orthorhombic TaVAu6 [Cmmm] / r²SCAN (remark: without LO-TO splitting) / highest zone-center phonon 180 cm⁻¹
monoclinic FrCs2I3F6 [C2/m] / GGA-PBEsol (remark: without LO-TO splitting) / highest zone-center phonon 447 cm⁻¹
Cs3SeO4H [P-43m] / SG4 (remark: without LO-TO splitting) / highest zone-center phonon 811 cm⁻¹
orthorhombic Sr2CdSi [Amm2] / GGA-PBEsol (remark: without LO-TO splitting) / highest zone-center phonon 229 cm⁻¹
monoclinic RbAgF5 [C2/m] / HSE (remark: doubtful: it relaxed to a cell whose proportions differ from the given one's by over 8%; without LO-TO splitting) / highest zone-center phonon 620 cm⁻¹
2H-CuAlO2 [P63/mmc], +1.6% biaxial strain in the (10-10) plane, other dimensions held / rigid-ion Morse (force field) (remark: without LO-TO splitting) / highest zone-center phonon 902 cm⁻¹; vs observed: unstrained CuAlO2 (delafossite, R-3m): highest zone-centre phonon 767 cm⁻¹ (powder, Raman spectroscopy)
rhombohedral Lu2IrNi3 [R-3m], cell parameters taken from Sc2IrNi3 / HSE (remark: without LO-TO splitting) / highest zone-center phonon 337 cm⁻¹
BaZnGe [P63/mmc], +1.6% biaxial strain in the (0001) plane / HSE (remark: without LO-TO splitting) / highest zone-center phonon 178 cm⁻¹